First-principles data

Ag4Mn3O8 (P41212)
functional: r²SCAN+U
calculated band gap: 0.99 eV

Li2SrSiTe4 (I-42m)
functional: HSE06+D3
calculated band gap: 1.11 eV

OsB2 (No. 194)
functional: HSE06+D3
calculated band gap: 0.00 eV
experimental value: OsB2 (orthorhombic, Pmmn): band gap = 0 eV (metallic, no gap)

HgCd4Te5 (R3m)
functional: hybrid DFT (HSE06)
calculated band gap: 1.03 eV
experimental value: HgCd4Te5 (alloy, F-43m): band gap = 1.05 eV (300 K, optical transmission)